| formula | space group | case | method | result | lab value |
|---|---|---|---|---|---|
| orthorhombic LuO(OH) | Pca2₁, no. 29 | - | PBEsol, harmonic | lowest non-acoustic phonon frequency at Γ using the PBEsol functional (negative values denote imaginary modes) 91 cm-1; highest Γ-point phonon frequency without LO-TO splitting (PBEsol) 3500 cm-1; lowest phonon frequency at cell-doubling q-points (PBEsol, negative if imaginary) 41 cm-1; PBEsol minimum phonon frequency ω_min (negative if imaginary, otherwise set to 0) 0 cm-1; upper edge of the PBEsol phonon spectrum 3507 cm-1; average phonon frequency (PBEsol) 632 cm-1 | - |
| K3NaO2 | Ibam | element: Na | PBEsol, harmonic | lowest non-acoustic phonon frequency at Γ using the PBEsol functional (negative values denote imaginary modes) 46 cm-1; highest Γ-point phonon frequency without LO-TO splitting (PBEsol) 324 cm-1; lowest phonon frequency at cell-doubling q-points (PBEsol, negative if imaginary) 36 cm-1; PBEsol minimum phonon frequency ω_min (negative if imaginary, otherwise set to 0) 0 cm-1; upper edge of the PBEsol phonon spectrum 369 cm-1; average phonon frequency (PBEsol) 173 cm-1 | - |
| hexagonal LiCaBO₃ | P6̄2m, no. 189 | - | PBEsol, harmonic | lowest non-acoustic phonon frequency at Γ using the PBEsol functional (negative values denote imaginary modes) -86 cm-1; highest Γ-point phonon frequency without LO-TO splitting (PBEsol) 1337 cm-1; lowest phonon frequency at cell-doubling q-points (PBEsol, negative if imaginary) 20 cm-1; PBEsol minimum phonon frequency ω_min (negative if imaginary, otherwise set to 0) -86 cm-1; upper edge of the PBEsol phonon spectrum 1360 cm-1 | - |
| tetragonal Lu₂TeO₆ | P4₂/mnm, no. 136 | - | PBEsol, harmonic | lowest non-acoustic phonon frequency at Γ using the PBEsol functional (negative values denote imaginary modes) 59 cm-1; highest Γ-point phonon frequency without LO-TO splitting (PBEsol) 735 cm-1; lowest phonon frequency at cell-doubling q-points (PBEsol, negative if imaginary) 23 cm-1; PBEsol minimum phonon frequency ω_min (negative if imaginary, otherwise set to 0) 0 cm-1; upper edge of the PBEsol phonon spectrum 735 cm-1; average phonon frequency (PBEsol) 346 cm-1 | - |
| cubic Ba₂LaBiO₆ | Fm3̄m, no. 225 | - | PBEsol, harmonic | lowest non-acoustic phonon frequency at Γ using the PBEsol functional (negative values denote imaginary modes) -149 cm-1; highest Γ-point phonon frequency without LO-TO splitting (PBEsol) 686 cm-1; lowest phonon frequency at cell-doubling q-points (PBEsol, negative if imaginary) -133 cm-1; PBEsol minimum phonon frequency ω_min (negative if imaginary, otherwise set to 0) -149 cm-1; upper edge of the PBEsol phonon spectrum 691 cm-1; octahedral rotation mode frequency in PBEsol (negative values denote imaginary frequencies) -149 cm-1 | - |
| tetragonal BaLa₂Mo₂O₃N₄ | I4/mmm, no. 139 | - | PBEsol, harmonic | lowest non-acoustic phonon frequency at Γ using the PBEsol functional (negative values denote imaginary modes) 73 cm-1; highest Γ-point phonon frequency without LO-TO splitting (PBEsol) 586 cm-1; lowest phonon frequency at cell-doubling q-points (PBEsol, negative if imaginary) 16 cm-1; PBEsol minimum phonon frequency ω_min (negative if imaginary, otherwise set to 0) 0 cm-1; upper edge of the PBEsol phonon spectrum 832 cm-1; average phonon frequency (PBEsol) 314 cm-1 | - |
| rhombohedral LuY₃O₆ | R3̄, no. 148 | - | PBEsol, harmonic | lowest non-acoustic phonon frequency at Γ using the PBEsol functional (negative values denote imaginary modes) 85 cm-1; highest Γ-point phonon frequency without LO-TO splitting (PBEsol) 625 cm-1; lowest phonon frequency at cell-doubling q-points (PBEsol, negative if imaginary) 64 cm-1; PBEsol minimum phonon frequency ω_min (negative if imaginary, otherwise set to 0) 0 cm-1; upper edge of the PBEsol phonon spectrum 645 cm-1; average phonon frequency (PBEsol) 314 cm-1 | - |
| tetragonal Ra₇SrO₈ | P4/mmm, no. 123 | - | PBEsol, harmonic | lowest non-acoustic phonon frequency at Γ using the PBEsol functional (negative values denote imaginary modes) -93 cm-1; highest Γ-point phonon frequency without LO-TO splitting (PBEsol) 431 cm-1; lowest phonon frequency at cell-doubling q-points (PBEsol, negative if imaginary) -93 cm-1; PBEsol minimum phonon frequency ω_min (negative if imaginary, otherwise set to 0) -93 cm-1; upper edge of the PBEsol phonon spectrum 452 cm-1 | - |
| triclinic RbIn₂SbO₆ | P1, no. 1 | - | PBEsol, harmonic | lowest non-acoustic phonon frequency at Γ using the PBEsol functional (negative values denote imaginary modes) 39 cm-1; highest Γ-point phonon frequency without LO-TO splitting (PBEsol) 582 cm-1; lowest phonon frequency at cell-doubling q-points (PBEsol, negative if imaginary) 15 cm-1; PBEsol minimum phonon frequency ω_min (negative if imaginary, otherwise set to 0) 0 cm-1; upper edge of the PBEsol phonon spectrum 595 cm-1; average phonon frequency (PBEsol) 317 cm-1 | - |
| tetragonal ThOF₂ | I4₁/amd, no. 141 | - | PBEsol, harmonic | lowest non-acoustic phonon frequency at Γ using the PBEsol functional (negative values denote imaginary modes) 23 cm-1; highest Γ-point phonon frequency without LO-TO splitting (PBEsol) 585 cm-1; lowest phonon frequency at cell-doubling q-points (PBEsol, negative if imaginary) -33 cm-1; PBEsol minimum phonon frequency ω_min (negative if imaginary, otherwise set to 0) -33 cm-1; upper edge of the PBEsol phonon spectrum 585 cm-1 | - |
| hexagonal SrAgP | P6₃/mmc, no. 194 | element: Sr | PBEsol, harmonic | lowest non-acoustic phonon frequency at Γ using the PBEsol functional (negative values denote imaginary modes) 79 cm-1; highest Γ-point phonon frequency without LO-TO splitting (PBEsol) 253 cm-1; lowest phonon frequency at cell-doubling q-points (PBEsol, negative if imaginary) 48 cm-1; PBEsol minimum phonon frequency ω_min (negative if imaginary, otherwise set to 0) 0 cm-1; upper edge of the PBEsol phonon spectrum 311 cm-1; average phonon frequency (PBEsol) 145 cm-1 | - |
| monoclinic RbCrHfF₇ | C2/m, no. 12 | element: Cr | PBEsol, harmonic | lowest non-acoustic phonon frequency at Γ using the PBEsol functional (negative values denote imaginary modes) 13 cm-1; highest Γ-point phonon frequency without LO-TO splitting (PBEsol) 592 cm-1; lowest phonon frequency at cell-doubling q-points (PBEsol, negative if imaginary) -10 cm-1; upper edge of the PBEsol phonon spectrum 607 cm-1 | - |
| rhombohedral BiBO₃ | R3m, no. 160 | - | PBEsol, harmonic | lowest non-acoustic phonon frequency at Γ using the PBEsol functional (negative values denote imaginary modes) 77 cm-1; highest Γ-point phonon frequency without LO-TO splitting (PBEsol) 1208 cm-1; lowest phonon frequency at cell-doubling q-points (PBEsol, negative if imaginary) -123 cm-1; PBEsol minimum phonon frequency ω_min (negative if imaginary, otherwise set to 0) -123 cm-1; upper edge of the PBEsol phonon spectrum 1339 cm-1 | - |
| orthorhombic Ca₂InF₇ | Aem2, no. 39 | - | PBEsol, harmonic | lowest non-acoustic phonon frequency at Γ using the PBEsol functional (negative values denote imaginary modes) 53 cm-1; highest Γ-point phonon frequency without LO-TO splitting (PBEsol) 501 cm-1; lowest phonon frequency at cell-doubling q-points (PBEsol, negative if imaginary) 10 cm-1; PBEsol minimum phonon frequency ω_min (negative if imaginary, otherwise set to 0) 0 cm-1; upper edge of the PBEsol phonon spectrum 522 cm-1; average phonon frequency (PBEsol) 253 cm-1 | - |
| Ba3SiO5 | I4/mcm | element: Si | PBEsol, harmonic | lowest non-acoustic phonon frequency at Γ using the PBEsol functional (negative values denote imaginary modes) 43 cm-1; highest Γ-point phonon frequency without LO-TO splitting (PBEsol) 878 cm-1; lowest phonon frequency at cell-doubling q-points (PBEsol, negative if imaginary) -14 cm-1; upper edge of the PBEsol phonon spectrum 934 cm-1 | - |
| rhombohedral HoLuS₃ | R3, no. 146 | - | PBEsol, harmonic | lowest non-acoustic phonon frequency at Γ using the PBEsol functional (negative values denote imaginary modes) 69 cm-1; highest Γ-point phonon frequency without LO-TO splitting (PBEsol) 341 cm-1; lowest phonon frequency at cell-doubling q-points (PBEsol, negative if imaginary) 34 cm-1; PBEsol minimum phonon frequency ω_min (negative if imaginary, otherwise set to 0) 0 cm-1; upper edge of the PBEsol phonon spectrum 347 cm-1; average phonon frequency (PBEsol) 182 cm-1 | - |
| 3R-CuRhO₂ | - | - | PBEsol, harmonic | lowest non-acoustic phonon frequency at Γ using the PBEsol functional (negative values denote imaginary modes) 138 cm-1; highest Γ-point phonon frequency without LO-TO splitting (PBEsol) 686 cm-1; lowest phonon frequency at cell-doubling q-points (PBEsol, negative if imaginary) 43 cm-1; PBEsol minimum phonon frequency ω_min (negative if imaginary, otherwise set to 0) 0 cm-1; upper edge of the PBEsol phonon spectrum 704 cm-1; average phonon frequency (PBEsol) 370 cm-1 | - |
| cubic Ti₇Ni₁₆Si₆ | Fm3̄m, no. 225 | element: Ni | PBEsol, harmonic | lowest non-acoustic phonon frequency at Γ using the PBEsol functional (negative values denote imaginary modes) 127 cm-1; highest Γ-point phonon frequency without LO-TO splitting (PBEsol) 463 cm-1; lowest phonon frequency at cell-doubling q-points (PBEsol, negative if imaginary) 91 cm-1; PBEsol minimum phonon frequency ω_min (negative if imaginary, otherwise set to 0) 0 cm-1; upper edge of the PBEsol phonon spectrum 463 cm-1; average phonon frequency (PBEsol) 237 cm-1 | - |
| tetragonal NaAlSiS₄ | I4̄, no. 82 | - | PBEsol, harmonic | lowest non-acoustic phonon frequency at Γ using the PBEsol functional (negative values denote imaginary modes) 82 cm-1; highest Γ-point phonon frequency without LO-TO splitting (PBEsol) 524 cm-1; lowest phonon frequency at cell-doubling q-points (PBEsol, negative if imaginary) 12 cm-1; PBEsol minimum phonon frequency ω_min (negative if imaginary, otherwise set to 0) 0 cm-1; upper edge of the PBEsol phonon spectrum 569 cm-1; average phonon frequency (PBEsol) 260 cm-1 | - |
| Ra2AcBiO6 | Fm-3m | - | PBEsol, harmonic | lowest non-acoustic phonon frequency at Γ using the PBEsol functional (negative values denote imaginary modes) -126 cm-1; highest Γ-point phonon frequency without LO-TO splitting (PBEsol) 655 cm-1; lowest phonon frequency at cell-doubling q-points (PBEsol, negative if imaginary) -109 cm-1; PBEsol minimum phonon frequency ω_min (negative if imaginary, otherwise set to 0) -126 cm-1; upper edge of the PBEsol phonon spectrum 661 cm-1 | - |
| cubic Mg₂FeH₆ | Fm3̄m, no. 225 | - | PBEsol, harmonic | lowest non-acoustic phonon frequency at Γ using the PBEsol functional (negative values denote imaginary modes) 220 cm-1; highest Γ-point phonon frequency without LO-TO splitting (PBEsol) 1920 cm-1; lowest phonon frequency at cell-doubling q-points (PBEsol, negative if imaginary) 152 cm-1; PBEsol minimum phonon frequency ω_min (negative if imaginary, otherwise set to 0) 0 cm-1; upper edge of the PBEsol phonon spectrum 1953 cm-1; average phonon frequency (PBEsol) 833 cm-1 | highest zone-centre phonon = 1873 cm⁻¹ (Raman and inelastic neutron scattering) |
| stannite Cu₂CdSiTe₄ | I4̄2m, no. 121 | element: Cu | PBEsol, harmonic | lowest non-acoustic phonon frequency at Γ using the PBEsol functional (negative values denote imaginary modes) 42 cm-1; highest Γ-point phonon frequency without LO-TO splitting (PBEsol) 349 cm-1; lowest phonon frequency at cell-doubling q-points (PBEsol, negative if imaginary) 35 cm-1; PBEsol minimum phonon frequency ω_min (negative if imaginary, otherwise set to 0) 0 cm-1; upper edge of the PBEsol phonon spectrum 355 cm-1; average phonon frequency (PBEsol) 140 cm-1 | - |
| cubic B₂O₃ | I2₁3, no. 199 | - | PBEsol, harmonic | lowest non-acoustic phonon frequency at Γ using the PBEsol functional (negative values denote imaginary modes) 111 cm-1; highest Γ-point phonon frequency without LO-TO splitting (PBEsol) 1438 cm-1; lowest phonon frequency at cell-doubling q-points (PBEsol, negative if imaginary) 31 cm-1; PBEsol minimum phonon frequency ω_min (negative if imaginary, otherwise set to 0) 0 cm-1; upper edge of the PBEsol phonon spectrum 1496 cm-1; average phonon frequency (PBEsol) 694 cm-1 | - |
| BaSc2S4 | Cmcm | - | PBEsol, harmonic | lowest non-acoustic phonon frequency at Γ using the PBEsol functional (negative values denote imaginary modes) 64 cm-1; highest Γ-point phonon frequency without LO-TO splitting (PBEsol) 368 cm-1; lowest phonon frequency at cell-doubling q-points (PBEsol, negative if imaginary) 38 cm-1; PBEsol minimum phonon frequency ω_min (negative if imaginary, otherwise set to 0) 0 cm-1; upper edge of the PBEsol phonon spectrum 398 cm-1; average phonon frequency (PBEsol) 198 cm-1 | - |
| MgAl2H8 | P1 | - | PBEsol, harmonic | lowest non-acoustic phonon frequency at Γ using the PBEsol functional (negative values denote imaginary modes) 141 cm-1; highest Γ-point phonon frequency without LO-TO splitting (PBEsol) 1719 cm-1; lowest phonon frequency at cell-doubling q-points (PBEsol, negative if imaginary) 46 cm-1; upper edge of the PBEsol phonon spectrum 1747 cm-1; average phonon frequency (PBEsol) 833 cm-1; PBEsol first phonon gap edge ratio (upper/lower, 1 if gapless) 1.08 | - |
| TbPd4Cd3 | Im-3m | - | PBEsol, harmonic | lowest non-acoustic phonon frequency at Γ using the PBEsol functional (negative values denote imaginary modes) -19 cm-1; highest Γ-point phonon frequency without LO-TO splitting (PBEsol) 172 cm-1; lowest phonon frequency at cell-doubling q-points (PBEsol, negative if imaginary) 17 cm-1; PBEsol minimum phonon frequency ω_min (negative if imaginary, otherwise set to 0) -19 cm-1; upper edge of the PBEsol phonon spectrum 172 cm-1 | - |
| rhombohedral SrZrO₃ | R3̄c, no. 167 | - | PBEsol, harmonic | lowest non-acoustic phonon frequency at Γ using the PBEsol functional (negative values denote imaginary modes) -47 cm-1; highest Γ-point phonon frequency without LO-TO splitting (PBEsol) 791 cm-1; lowest phonon frequency at cell-doubling q-points (PBEsol, negative if imaginary) 46 cm-1; PBEsol minimum phonon frequency ω_min (negative if imaginary, otherwise set to 0) -47 cm-1; upper edge of the PBEsol phonon spectrum 791 cm-1 | - |
| Rb2ThI6 | Fm-3m | - | PBEsol, harmonic | lowest non-acoustic phonon frequency at Γ using the PBEsol functional (negative values denote imaginary modes) -24 cm-1; highest Γ-point phonon frequency without LO-TO splitting (PBEsol) 152 cm-1; lowest phonon frequency at cell-doubling q-points (PBEsol, negative if imaginary) -24 cm-1; PBEsol minimum phonon frequency ω_min (negative if imaginary, otherwise set to 0) -24 cm-1; upper edge of the PBEsol phonon spectrum 169 cm-1 | - |
| RbBeP | C2/m | - | PBEsol, harmonic | lowest non-acoustic phonon frequency at Γ using the PBEsol functional (negative values denote imaginary modes) 47 cm-1; highest Γ-point phonon frequency without LO-TO splitting (PBEsol) 704 cm-1; lowest phonon frequency at cell-doubling q-points (PBEsol, negative if imaginary) 24 cm-1; PBEsol minimum phonon frequency ω_min (negative if imaginary, otherwise set to 0) 0 cm-1; upper edge of the PBEsol phonon spectrum 723 cm-1; average phonon frequency (PBEsol) 260 cm-1 | - |
| tetragonal CsTlIn₂Te₄ | I422, no. 97 | element: Tl | PBEsol, harmonic | lowest non-acoustic phonon frequency at Γ using the PBEsol functional (negative values denote imaginary modes) -5 cm-1; highest Γ-point phonon frequency without LO-TO splitting (PBEsol) 181 cm-1; lowest phonon frequency at cell-doubling q-points (PBEsol, negative if imaginary) -11 cm-1; PBEsol minimum phonon frequency ω_min (negative if imaginary, otherwise set to 0) -11 cm-1; upper edge of the PBEsol phonon spectrum 182 cm-1 | - |
| tetragonal KBrF₂ | P4/mmm, no. 123 | - | PBEsol, harmonic | lowest non-acoustic phonon frequency at Γ using the PBEsol functional (negative values denote imaginary modes) -4 cm-1; highest Γ-point phonon frequency without LO-TO splitting (PBEsol) 480 cm-1; lowest phonon frequency at cell-doubling q-points (PBEsol, negative if imaginary) -38 cm-1; PBEsol minimum phonon frequency ω_min (negative if imaginary, otherwise set to 0) -38 cm-1; upper edge of the PBEsol phonon spectrum 531 cm-1 | - |
| orthorhombic Ba₂YInSe₅ | Cmc2₁, no. 36 | - | PBEsol, harmonic | lowest non-acoustic phonon frequency at Γ using the PBEsol functional (negative values denote imaginary modes) 38 cm-1; highest Γ-point phonon frequency without LO-TO splitting (PBEsol) 241 cm-1; lowest phonon frequency at cell-doubling q-points (PBEsol, negative if imaginary) 23 cm-1; PBEsol minimum phonon frequency ω_min (negative if imaginary, otherwise set to 0) 0 cm-1; upper edge of the PBEsol phonon spectrum 242 cm-1; average phonon frequency (PBEsol) 117 cm-1 | - |